BeZn$_4$S$_5$ (beryllium zinc sulfide) [I$\bar{4}$m2, tetragonal], Zn-site In (site 2 of 2), 1 in every 20 substituted
functional: r2SCAN
cell parameter a: 3.747 angstrom
c: 26.82 angstrom
⟨d⟩ from the doped site to its 4 NNs: 2.612 angstrom
change in cell volume per atom: 1.835 %

β-TeO$_3$, Te-site B, 1 in every 8 substituted
functional: r2SCAN
cell parameter a: 4.968 angstrom
c: 13.02 angstrom
⟨d⟩ from the doped site to its 6 NNs: 1.837 angstrom
change in cell volume per atom: 0.049 %

Sn$_2$Si$_5$ (tin silicide) [P1, triclinic], Si-site P (site 7 of 10), 1 in every 20 substituted
functional: r2SCAN
cell parameter a: 4.076 angstrom
cell parameter along the b axis: 9.042 angstrom
c: 9.960 angstrom
⟨d⟩ from the doped site to its 4 NNs: 2.380 angstrom
change in cell volume per atom: -0.554 %

Y$_4$Zn$_3$Sn intermetallic [R$\bar{3}$m, rhombohedral], Sn-site Cd, x_Cd = 14.3%
functional: r2SCAN
cell parameter a: 5.099 angstrom
c: 25.22 angstrom
⟨d⟩ from the doped site to its 8 NNs: 3.177 angstrom
change in cell volume per atom: 0.011 %

Na$_2$ZnSn$_2$S$_6$ (sodium zinc tin sulfide) [Fdd2, orthorhombic]
functional: HSE06
cell parameter a: 13.04 angstrom
cell parameter along the b axis: 23.89 angstrom
c: 7.389 angstrom
expt.: a = 12.951, b = 23.58, c = 7.285 Å (293 K, diffraction, on the paper's own axes)

Mg$_2$Cd$_2$SeTe$_3$ [C2, monoclinic], Te-site As (site 2 of 3), 1 in every 12 substituted
functional: r2SCAN
cell parameter a: 9.070 angstrom
cell parameter along the b axis: 12.53 angstrom
c: 9.064 angstrom
⟨d⟩ from the doped site to its 4 NNs: 2.623 angstrom
change in cell volume per atom: -1.391 %

Al8C3N4 [R-3m], H substituting for C (4-fold site), 1 in 9
functional: r2SCAN
cell parameter a: 3.182 angstrom
c: 56.23 angstrom
⟨d⟩ from the doped site to its 4 NNs: 2.052 angstrom
change in cell volume per atom: -0.421 %

Y2Pd4CuGa3 [C222], Li substituting for Pd (site 2 of 3), 1 in 12
functional: r2SCAN
cell parameter a: 5.668 angstrom
cell parameter along the b axis: 5.723 angstrom
c: 11.06 angstrom
⟨d⟩ from the doped site to its 8 NNs: 2.668 angstrom
change in cell volume per atom: 0.111 %

SrFeGa$_4$ intermetallic [Pmma, orthorhombic], Ga-site Si (4-fold site), 1 in every 16 substituted
functional: r2SCAN
cell parameter a: 7.708 angstrom
cell parameter along the b axis: 3.976 angstrom
c: 7.396 angstrom
change in cell volume per atom: -0.884 %

BaNb$_7$O$_9$ (barium niobium oxide) [P4/mmm, tetragonal], Nb-site vanadium (site 3 of 3), 1 in every 14 substituted
functional: r2SCAN
cell parameter a: 4.182 angstrom
c: 12.40 angstrom
⟨d⟩ from the doped site to its 4 NNs: 2.035 angstrom
change in cell volume per atom: -1.240 %

ScAl$_2$Si$_2$ (scandium aluminum silicide) [P$\bar{3}$m1, trigonal]
functional: r2SCAN
cell parameter a: 4.119 angstrom
c: 6.277 angstrom
mass density: 2.792 g/cc
mean nearest-neighbour (NN) spacing: 2.542 angstrom
shortest interatomic distance: 2.469 angstrom

Mn$_2$FeAl$_3$ intermetallic [P4/mmm, tetragonal], Al-site Pb (13-fold site), 1 in every 12 substituted
functional: r2SCAN
cell parameter a: 2.877 angstrom
c: 9.820 angstrom
⟨d⟩ from the doped site to its 13 NNs: 2.756 angstrom
change in cell volume per atom: 4.319 %

Ta3B2 [P4/mbm], O substituting for B, 1 in 12
functional: r2SCAN
cell parameter a: 6.212 angstrom
c: 3.294 angstrom
mean dopant–nearest-neighbour distance: 2.084 angstrom
change in cell volume per atom: 0.884 %

SrHfO$_3$ (strontium hafnium oxide) [Cmcm, orthorhombic], Sr-site In (4-fold site), 1 in every 8 substituted
functional: r2SCAN
cell parameter a: 8.125 angstrom
cell parameter along the b axis: 8.193 angstrom
c: 8.179 angstrom
⟨d⟩ from the doped site to its 4 NNs: 2.435 angstrom
change in cell volume per atom: -0.507 %

Ti$_8$C$_5$ (titanium carbide) [R$\bar{3}$m, rhombohedral], Ti-site Rh (3-fold site), 1 in every 16 substituted
functional: r2SCAN
cell parameter a: 6.100 angstrom
c: 14.76 angstrom
⟨d⟩ from the doped site to its 3 NNs: 2.139 angstrom
change in cell volume per atom: -1.257 %

perovskite YGaO3 [Pnma], Sn substituting for Ga, 1 in 8
functional: r2SCAN
cell parameter a: 5.614 angstrom
cell parameter along the b axis: 7.639 angstrom
c: 5.296 angstrom
⟨d⟩ from the doped site to its 6 NNs: 2.121 angstrom
change in cell volume per atom: 3.465 %